With PET-OMAD-S (machine-learned potential), we obtain for BeAg₂SiTe₄ (I4̄2m) a lowest Γ-point phonon frequency excluding acoustic modes (imaginary reported as negative) of 46.87 cm⁻¹.
With r2SCAN, we obtain for Ba₂Se₅S (C2) (remark: doubtful) an average ε∞ of 5.515 and a n_avg (long-wavelength limit, mean over directions) of 2.348.
Calculations on RhAuAg₄ (Pmmm) with HSE06 yield a compression modulus of 110 GPa.
Calculations on MgCdSnS₃ (Cm) with PBEsol (remark: doubtful) yield an ε(0) of 46.8.
Calculations on MgZn₃S₂Te₂ (C2) (-1.6% strain applied along the [100] axis) with HSE06 yield a lowest Γ-point phonon frequency excluding acoustic modes (imaginary reported as negative) of 69.15 cm⁻¹.
Calculations on Zn₂TiSe₂S₂ (Fmm2) with PET-OMat-S (machine-learned potential) (remark: without LO-TO splitting) yield a highest optical phonon frequency at Γ of 399 cm⁻¹.
With MACE-MPA-0 (machine-learned potential), we obtain for TiCo3B (Pm-3m) a lowest Γ-point phonon frequency excluding acoustic modes (imaginary reported as negative) of 134.5 cm⁻¹.
With r2SCAN, we obtain for Ruddlesden-Popper strontium orthotitanate an ε(0) of 59.1. Measurements on it find a static permittivity of 37 (ceramic, microwave frequency).
With RPA@r2SCAN, we obtain for CsKAsH (P3m1) a formation energy of -0.40 eV atom⁻¹.
Calculations on NbPdAl (I4mm) with r2SCAN yield a basal-plane ρλ of 13.90 10⁻¹⁶ Ω m² and a ρ0λ along c of 28.88 10⁻¹⁶ Ω m².
Calculations on magnesium telluride (MgTe) (R3m) (at p = 2 GPa) with r2SCAN yield a lattice constant a of 4.499 Å, a c of 33.01 Å, a mass per unit volume of 3.923 g/cm3, a mean distance to the closest neighbouring atom of 2.753 Å, a shortest bond length from Te to its first coordination sphere of 2.751 Å and a first-shell Te bond distance (max.) of 2.757 Å. When MgTe (phase not stated) at ambient pressure is measured, the density is 3.86 g/cm³.
Calculations on B2 ScAg with LDA yield a mean density of states in a window of roughly ±0.4 eV centred on EF of 1.022 states/eV per atom.
With r2SCAN, we obtain for MgCdHg₂Se₄ (I4̄2m) a formation energy of -0.68 eV atom⁻¹.
With PBEsol, we obtain for CsKH₂ (R3m) a c13 of 4.40 GPa, a c33 of 31.55 GPa, a c44 of 7.29 GPa, an isotropic Poisson ratio (VRH) of 0.231, an aggregate compressional wave velocity VP of 2.853 km/s and a shear sound speed (polycrystalline) of 1.688 km/s.
With HISS, we obtain for Mn2Ge (P63/mmc) (+1.5% shear strain between [0001] and [11-20]) (remark: doubtful) an elastic strain energy of 0.296 meV per atom and a shear component of the stress tensor of 0.350 GPa.
With DD-RSH-CAM, we obtain for Mg₂SnSiN₄ (I4̄2m) a theoretical energy band gap of 3.33 eV.
With HSE06, we obtain for Al₄SbAs₃ (P2₁) a theoretical energy band gap of 0.67 eV.
Calculations on Cu₂GeS₂Te (Imm2) (ε = +2% along [010], all other strain components zero) with mBJ yield a theoretical energy band gap of 0.49 eV.
With BEEF-vdW, we obtain for Sc₃VO₄Cl₄ (Fmm2) a formation energy of -2.77 eV atom⁻¹.
Calculations on lithium hexafluorotantalate (LiTaF₆) (C2/m) with PET-MAD-S 1.6 (machine-learned potential) yield a lowest Γ-point phonon frequency excluding acoustic modes (imaginary reported as negative) of -36.12 cm⁻¹.
With PET-OMAD-S (machine-learned potential), we obtain for K2Li2SeS (Imma) a formation energy of -1.24 eV atom⁻¹.
With PBEsol, we obtain for PtCoSi (P4/nmm) a formation energy of -0.60 eV atom⁻¹.
With HSE06, we obtain for ruthenium diselenide (RuSe₂) (P4₂/mnm) (remark: without LO-TO splitting) a highest optical phonon frequency at Γ of 293 cm⁻¹.
Calculations on NaLi3Zr2Se6 (C2) with PBEsol yield a formation energy of -1.32 eV atom⁻¹.
With HSE12s, we obtain for Y₃AgAu₂Cu₃In₃ (Imm2) a mean density of states in a window of roughly ±0.4 eV centred on EF of 0.295 states/eV per atom and a formation energy referenced to the F4̄3m phases of YAgCuIn and YAuCuIn of -0.071 meV per atom.
Calculations on NaAlSnTe₄ (I4̄) with AM05 yield a directionally averaged hole effective mass (harmonic mean) of 1.171 m₀.
Calculations on Na₄Cl₃Br (Pm3̄m) with r2SCAN+D3(BJ)-ATM yield an ε(0) of 5.7.
Calculations on CoAsO4 (C2/m) (at 2 GPa) with rVV10 (remark: without LO-TO splitting) yield a highest optical phonon frequency at Γ of 631 cm⁻¹.
With BLYP, we obtain for α-lithium oxide an ε(0) of 7.9. Experimentally, it has a static permittivity of 8.06 (by infrared reflectivity, on a single crystal).
Calculations on BaAgAsO₄ (Cmcm) with N12 yield a theoretical direct band gap of 2.495 eV.
Calculations on Cu₂As (Fm3̄m) with PET-OMAD-S (machine-learned potential) yield a compression modulus of 114 GPa.
Calculations on CsIn4I5 (I4/m) with LAK (remark: doubtful: it includes the strain energy of another functional's geometry) yield a formation energy of -1.01 eV atom⁻¹.